Simulation summary

crystal, space group, method, remark, net moment [μB/atom], experiment
KTmSe2, R-3m, HSE06 hybrid DFT, -, 0.50, "saturation moment per atom = 1.55 μB (in a saturating field, along c, 2 K, isothermal magnetization)"
ZnMn₂TiO₆, R3, DFT-LDA, -, 0.20, -
Mo2TiCrN4, Imma, r2SCAN meta-GGA, doubtful, 0.35, -
NiFe₂TiO₆, R3, r2SCAN meta-GGA, -, 0.80, -